PBE0@PBE predicts that a wurtzite AlP(10-10) slab in No. 186 (6.7 Å thin film) has an electron affinity of 3.37 eV.
DFT (PBEsol) predicts that a monoclinic ZrSe2(100) slab in No. 14 (12.8 Å thin film) has an electron affinity of 5.22 eV. Experiment gives ZrSe2 (P-3m1) an electron affinity of 5.02 eV ((001) face, photoemission threshold minus known band gap).